HfSn3S8 (P1), neutral Sn vacancy (site 2 of 3), 24-atom cell, from the pure elements
functional: PBE+D3(BJ)
formation enthalpy: 3.38 eV

Ru2CoNi (Pmmm)
functional: DFT (PBE)
remark: doubtful
net spin moment: 0.35 μB per atom

Heusler LiPd2Ge (Fm-3m)
functional: DFT (PBEsol)
density of states within about 0.2 eV of the Fermi energy: 0.447 states/eV per atom
mean Fermi velocity ⟨vF⟩: 7.151 10⁵ m/s

orthorhombic Pt2GeSi (Pmc2_1)
functional: r2SCAN meta-GGA
density of states within about 0.4 eV of the Fermi energy: 0.228 states/eV per atom

orthorhombic Hf2ZrTi3C2N4 (Amm2)
functional: PET-OMat-S (machine-learned potential)
shear modulus (VRH average): 160.6 GPa
Hill-averaged Young's modulus: 395.5 GPa
ω_max(Γ) of the simulation cell: 677.7 cm^-1
excess enthalpy over a mechanical mixture of I4mm HfZr2CN2 and I4mm HfTi2CN2: 34.87 meV/atom

α-tellurium(IV) oxide (P4_12_12), V_Te^0 center, 24-site supercell, μ_O at the O-rich limit
functional: DFT (PBEsol)
formation enthalpy: 1.97 eV

tetragonal In2GaP3 (I-4m2), Ga_P^0 center (next to 2 Ga and 2 In), 30-atom supercell, -1% in-plane biaxial strain, (001)-oriented in the ordered crystal's frame, pure-element reservoirs
functional: PET-OMat-S (machine-learned potential)
formation enthalpy: 2.02 eV

anatase-type tin(IV) oxide, V_Sn^0 center, supercell of 30 atoms
functional: DFT (PBE)
total magnetic moment per cell: 3.999 μ_B
largest atomic spin magnetic moment: 0.526 μ_B

W2Se3Te, sheet
functional: HSE06@PBE
remark: doubtful
ionization potential: 4.92 eV

monoclinic HfNbS4 (P2/m), nanosheet, 2-layer-thick film
functional: PBE+D3(BJ)
cleaving energy: 0.53 J/m2

rhombohedral rubidium chloride (RbCl) (R-3m), Ba_Rb center, biaxial ε∥ = +1% on (111), 6.25% Ba
functional: DFT (PBE)
computed max. energy gap near EF: 4.579 eV
computed HOMO-LUMO gap: 0.000 eV
experiment: undoped RbCl (rock salt, Fm-3m): band gap = 8.5 eV (mostly low-temperature values)

orthorhombic Sn3GeO8 (Cmmm), Sb_Sn center (site 2 of 2), 1 of 6 replaced
functional: r2SCAN meta-GGA
remark: doubtful: it includes the strain energy of another functional's geometry
substitutional energy: 1.95 eV

monoclinic SnSSe (Cm), nanosheet, 1 ML
functional: PBE+D3(BJ)
cleaving energy: 0.35 J/m2

rhombohedral WSSe (R3m), nanosheet, 3-layer-thick film
functional: DFT (PBE)
remark: doubtful
electron affinity (EA): 5.14 eV

Y2In2Ga3AlN8 (Pm)
functional: PET-MAD-S 1.6+D3(BJ) (machine-learned potential)
shear modulus (VRH average): 54.94 GPa
Hill-averaged Young's modulus: 146.6 GPa
ω_max(Γ) of the simulation cell: 781.4 cm^-1
excess enthalpy over a mechanical mixture of Pm In4Ga3AlN8 and Pm Y4Ga3AlN8: 25.52 meV/atom
Poisson's ratio (Voigt–Reuss–Hill average): 0.334
longitudinal acoustic velocity (polycrystalline average): 6.230 km s⁻¹

trigonal Co2AlPb2 (P-3m1), V_Co^0 center, 30-atom host supercell, chemical potentials taken from the elemental phases
functional: DFT-LDA
formation enthalpy: -0.04 eV

orthorhombic PtPdSi2(100) surface (Pmn2_1), 3.5-Å-thick slab
functional: DFT-LDA
specific surface energy: 1.51 J/m2

orthorhombic Si2CN4 (Aea2)
functional: DFT (PBE)
unit-cell parameter a: 5.528 angstrom
unit-cell parameter b: 14.01 angstrom
unit cell dimension c: 4.896 angstrom
experiment: a = 5.44, b = 13.58, c = 4.81 Å (powder, diffraction, on the paper's own axes)

trigonal CdZnTe2 (P3m1)
functional: PBE0
computed max. energy gap near EF: 2.160 eV
computed HOMO-LUMO gap: 2.160 eV

hexagonal ZrMoN2 (P-6m2)
functional: DFT (PBE)
remark: doubtful: it includes the strain energy of another functional's geometry
E_f: -0.91 eV/atom

monoclinic lithium metaborate(010) surface, 10.9-Å-thick slab
functional: r2SCAN meta-GGA
electron affinity (EA): 0.73 eV

monoclinic Cd5Se2Te3 (Cm), V_Te^0 center (site 2 of 3), 30-atom host supercell, chemical potentials taken from the elemental phases
functional: DFT (PBE)
formation enthalpy: 2.30 eV

tetragonal MnZnS2 (P4/mmm)
functional: PET-OMat-S (machine-learned potential)
remark: without LO-TO splitting
highest-frequency Γ mode without LO–TO splitting: 257 cm^-1

monoclinic GeSiO4 (P2_1/c), Si_Ge^0 center, supercell of 36 atoms
functional: HSE06@PBE
computed max. energy gap near EF: 4.642 eV
computed HOMO-LUMO gap: 4.642 eV